Computed values

Formula, Space group, System, Method, Remark, Result, observed
Ta3B2, P4/mbm, -, "Eliashberg theory (on r2SCAN's linear response, with PBEsol's spin-orbit correction)", -, "Sommerfeld coefficient γ in r2SCAN, with any correction for spin-orbit coupling 3.67 mJ/(mol K²); superconducting temperature by anisotropic Eliashberg theory in r2SCAN, with any correction for spin-orbit coupling 0.0 K; electron-phonon coupling λ in r2SCAN, with any correction for spin-orbit coupling 0.20; superconducting temperature by isotropic Eliashberg theory in r2SCAN, with any correction for spin-orbit coupling 0.0 K; product of λ and the phonons' mean square energy 282 meV²; logarithmic mean energy of the phonons that couple in r2SCAN, with any correction for spin-orbit coupling 26.7 meV", -
Sb2SeS2, Pnma, -, HSE06+D3, -, formation energy -0.18 eV/atom, -
Fe3Zr2Si, P63/mmc, -, DFT-r2SCAN, -, largest atomic moment 2.23 μB; magnetisation 0.59 T; size of the spin polarisation at Fermi level 31 %; lead of parallel spins over the best other order 9 meV per magnetic atom, -
PtSr4O6, R-3c, -, G₀W₀@r2SCAN (with r2SCAN's spin-orbit coupling added), -, theoretical least direct gap by G0W0 with spin-orbit coupling 4.41 eV; theoretical excess of the least direct gap over the band gap by G0W0 with spin-orbit coupling 0.00 eV, -
InCa, Pm-3m, spin-orbit: if heavy, isotropic Eliashberg theory in r2SCAN, -, superconducting temperature by isotropic Eliashberg theory 0.7 K, -
NiCaP2O7, P-1, temperature: 300, Boltzmann equation in PBEsol, without scattering by spins, mean lattice thermal conductivity at 300 K by the Boltzmann equation in PBEsol 2.00 W/(m K); lattice thermal conductivity in its worst direction at 300 K by the Boltzmann equation in PBEsol 1.60 W/(m K); ratio of the best direction's lattice thermal conductivity to the worst's at 300 K by the Boltzmann equation in PBEsol 1.48, -
Cd3Te2S, Imm2, -, r2SCAN+rVV10, -, theoretical band gap 0.97 eV, -
ZnAg2SiTe4, I-4, temperature: 300, r2SCAN+rVV10, -, lattice thermal conductivity in its best direction at 300 K by the Boltzmann equation in r2SCAN 1.15 W/(m K); mean lattice thermal conductivity with one isotope of each element at 300 K by the Boltzmann equation in r2SCAN 1.12 W/(m K); share of the heat-carrying phonons' scattering that is by four-phonon collisions at 300 K by the Boltzmann equation in r2SCAN 24.4 %; free path beyond which half of the heat is carried at 300 K by the Boltzmann equation in r2SCAN 41.9 nm; lattice thermal conductivity along a at 300 K by the Boltzmann equation in r2SCAN 1.15 W/(m K); lattice thermal conductivity along b at 300 K by the Boltzmann equation in r2SCAN 1.15 W/(m K), -
Mn2Ge3O8, C2/m, -, "r2SCAN+U, from the elastic constants", -, longitudinal sound speed of a polycrystal 6.67 km/s; shear sound speed of a polycrystal 3.24 km/s; Debye temperature from the elastic constants 467 K, -
γ-Ca2SiO4, Pnma, temperature: 300, DFT-HSE06, -, lattice thermal conductivity along c at 300 K by the Boltzmann equation in HSE06 8.24 W/(m K), -
MoTa2Ti (0 1 0) surface, Immm, -, DFT-r2SCAN, -, work function 4.73 eV, -
Ta3NaN5, Cmcm, -, DFT-r2SCAN, -, volume 11.8 Å³/atom, volume = 11.69 Å³/atom (diffraction)
Sc2TeSe2 (0 1 1) surface, Immm, -, DFT-r2SCAN, -, ionization energy 5.77 eV, -
In3MgSc4 (2 2 1) surface, Pmma, -, r2SCAN+rVV10, -, surface energy 1.29 J/m2, -
TiLi4O4, Cmcm, -, DFT-r2SCAN, -, net magnetic moment 0.00 μB/atom, -
Sc4As3S, Cmmm, -, DFT-r2SCAN, -, density 4.57 g/cm³; energy above competing phases 3 meV/atom; cohesive energy 5.20 eV/atom; states at Fermi level 0.23 per eV per atom, -